First-principles data

yttrium monoaluminate [#148]; SevenNet-0 (machine-learned potential); volume: 11.6 Å³/atom; vs observed: YAlO3 (P63/mmc): volume 12.34 Å³/atom (diffraction)
NiCu [#65]; DFT (PBE); volume: 11.4 Å³/atom
Li3Ni3TeO8 [#166], -2.4% biaxial strain in the (0001) plane; SevenNet-0 (machine-learned potential); volume: 9.9 Å³/atom
elemental antimony [#221], at 3 GPa; r2SCAN meta-GGA; volume: 28.1 Å³/atom; vs observed: Sb (Pm-3m) at ambient pressure: volume 31.55 Å³/atom (diffraction)
Al2AsP [#115], -3% uniaxial strain along [001]; GFN1-xTB (tight binding); volume: 21.3 Å³/atom
Zn2Cd4Se3Te3 [#156]; PET-OMAD-S (machine-learned potential); volume: 29.1 Å³/atom
Tl5RbCl5Br [Pmmm], -1.6% biaxial strain in the (001) plane; PET-OMat-S (machine-learned potential); volume: 35.3 Å³/atom
TaNbO5 [Cm]; DFT (PBE); volume: 14.2 Å³/atom
yttrium indate [#155]; SevenNet-0 (machine-learned potential); volume: 14.2 Å³/atom; vs observed: YInO3 (P63cm): volume 13.86 Å³/atom (diffraction)
AuSn2Sb2 [#164], at 2 GPa; DFT (PBEsol); volume: 23.9 Å³/atom
InAlO3 [#146]; MACE-MPA-0 (machine-learned potential); volume: 11.6 Å³/atom
CdPbSe2 [#166]; DFT (PBE); volume: 26.5 Å³/atom
GeSiO4 [#216]; PET-MAD-S 1.6 (machine-learned potential); volume: 18.7 Å³/atom
alpha-quartz silicon(IV) oxide, -2% biaxial strain in the (0001) plane; Vashishta (force field); volume: 12.2 Å³/atom; vs observed: unstrained SiO2 (P3221): volume 12.58 Å³/atom (298 K, diffraction)
Ni4TiPbO8 [#216]; r2SCAN meta-GGA (remark: not the ground state); volume: 11.0 Å³/atom
CoNi7Al8 [#47], -0.5% biaxial strain in the (001) plane; EAM (force field); volume: 11.4 Å³/atom
Ag6InSn [P4/mmm]; revPBE; volume: 20.0 Å³/atom
LiZn2 [P63/mmc]; PET-OMat-S (machine-learned potential); volume: 16.0 Å³/atom
ZrSi2N4 [#6]; GFN1-xTB (tight binding); volume: 12.6 Å³/atom
ZrNb2N3 [#164], at 6 GPa; DFT (PBEsol); volume: 10.7 Å³/atom
copper antimony ditelluride [#115]; PBE+D3(BJ); volume: 27.3 Å³/atom
lead(II) zirconate [#87]; DFT (PBE); volume: 18.0 Å³/atom; vs observed: PbZrO3 (Pbam): volume 14.25 Å³/atom (300 K, diffraction)
TaW2N3 [#155]; DFT (PBEsol); volume: 10.3 Å³/atom
zincblende beryllium monoxide; DFT-LDA; volume: 6.8 Å³/atom; vs observed: BeO (P63mc): volume 6.90 Å³/atom (diffraction)